Formula & Space group & System & measured & Theory & Remark & Result \\
\hline
LiAlSi$_2$N$_4$ & I$\bar{4}$ & - & - & PBE+D2 & doubtful & hole mass (harmonic mean over directions) 2.379 m_e \\
PtSe2 & - & sheet, +1% uniaxial strain in its plane, at right angles to a shortest lattice vector, other dimensions held & - & r2SCAN & - & energy relative to the unstrained cell 0.970 meV/atom; uniaxial stress, positive in tension 0.814 N/m; hole mass (harmonic mean over directions) 2.931 m_e \\
CMoN4Ti4 & Imm2, no. 44 & +2.25% axial strain in the [010] direction & - & PBE & - & longest distance from Mo to its first shell of neighbours 2.183 Å; mean transverse strain -0.388 % \\
Na$_2$H$_3$CO$_4$F & P2$_1$/m & -1% isotropic strain within the (010) plane & - & PBEsol & - & electron effective mass 0.59 electron masses \\
AuIn & P4/mmm & - & - & r2SCAN & - & density of states within about 0.2 eV of the Fermi level 0.398 states/eV per atom \\
HfZrSn$_2$Se$_8$ & - & 2D slab & - & PBE & - & density of states within about 0.2 eV of the Fermi level 0.213 states/eV per atom \\
Ge4Si3C & Cm & -3.6% biaxial strain in the (001) plane & - & GFN1-xTB (tight binding) & - & density of states within about 0.2 eV of the Fermi level 0.214 states/eV per atom; energy relative to the unstrained cell 22.17 meV/atom; mean in-plane stress, positive in tension -4.670 GPa \\
ordered In$_{0.5}$Al$_{1.5}$O$_3$ & R3 & - & - & HSE06 & - & theoretical band gap 5.2 eV \\
TaNbO5 & P21/m & at 4 GPa & - & PBEsol & - & longest distance from Nb to its first shell of neighbours 2.179 Å; change in volume -1.970 % \\
SnSb & Fm$\bar{3}$m & using the SnAs cell parameters & unstrained SnSb (phase not stated): band gap 0 eV (a metal, no gap) & WC & - & theoretical band gap 0.0 eV \\
MgMnBr$_4$ & - & 2D slab & - & r2SCAN & - & largest spin moment on one atom 4.516 μB \\
Cd3STe2 & I-4m2 & +2% biaxial strain in the (100) plane & - & r2SCAN & - & energy relative to the unstrained cell 5.228 meV/atom; mean in-plane stress, positive in tension 1.433 GPa \\
rutile HfO$_2$ & P4$_2$/mnm & - & HfO2 (phase not stated): electronic permittivity 4 (refractive index squared), refractive index 2.08 (at 480 nm) & PBEsol & - & lowest optical phonon at the zone centre (negative if imaginary) 96.40 cm⁻¹; mean electronic relative permittivity 4.724; long-wavelength refractive index (mean over directions) 2.173; birefringence (extraordinary less ordinary index) 0.134 \\
Cd$_3$PbSe$_4$ & Amm2 & - & - & PBEsol & doubtful: the gap is so narrow that the bands may be crossed or inverted & theoretical smallest direct gap 1.044 eV \\
InGa$_2$P$_3$ & Cm & uniaxial [100] strain of +0.75% & - & PBEsol & - & lattice constant a 14.72 Å; lattice constant b 3.927 Å; lattice constant c 9.423 Å; density 4.399 g/cm³; mean distance to the nearest neighbour 2.385 Å; shortest distance from Ga to its first shell of neighbours 2.346 Å \\
Sn2SiGeO8 & Immm & -2.25% biaxial strain in the (001) plane & - & HSE06@PBE & - & theoretical smallest direct gap 3.947 eV \\
nitratine (NaNO$_3$) & R$\bar{3}$c & - & shear modulus 12 GPa (nitratine, single crystal, 298 K, isotropic average), longitudinal speed of sound 5.31 km/s (298 K) & SevenNet-0 (machine-learned potential) & - & shear modulus (Hill average) 11.90 GPa; Young's modulus (Hill average) 31.20 GPa; Poisson's ratio (Hill average) 0.311; longitudinal speed of sound in a polycrystal 4.478 km/s; transverse speed of sound in a polycrystal 2.344 km/s; elastic Debye temperature 331.7 K \\
tetragonal Pt$_2$Si & - & uniaxial [001] strain of +1% & - & CHGNet 0.3.0 (machine-learned potential) & without LO-TO splitting & highest zone-center phonon 228 cm⁻¹ \\
Na2PtH4 & I4/mmm & - & - & PBEsol & - & electron effective mass 0.52 electron masses \\
Cu$_2$AlSb & Pmn2$_1$ & uniaxial [001] strain of +3% & - & PBE & - & density of states within about 0.2 eV of the Fermi level 0.335 states/eV per atom; energy relative to the unstrained cell 4.349 meV/atom; uniaxial stress, positive in tension 2.624 GPa \\
LiPd & P-6m2 & - & a = 2.767, c = 4.131 Å (diffraction) & PBEsol & - & lattice constant a 2.741 Å; lattice constant c 4.143 Å; density 6.982 g/cm³; mean distance to the nearest neighbour 2.607 Å \\
BeHgZn2Te4 & C2 & +2.4% biaxial strain in the (001) plane & - & LDA & - & hole mass (harmonic mean over directions) 0.152 m_e \\
layered perovskite Na$_2$La$_2$Ti$_3$O$_{10}$ & - & P = 4 GPa & - & PBEsol & - & electron effective mass 0.57 electron masses \\
Ni$_2$AgSn & Fm$\bar{3}$m & - & - & LDA & doubtful: it includes the strain energy of another functional's geometry & formation energy -0.1 eV per atom \\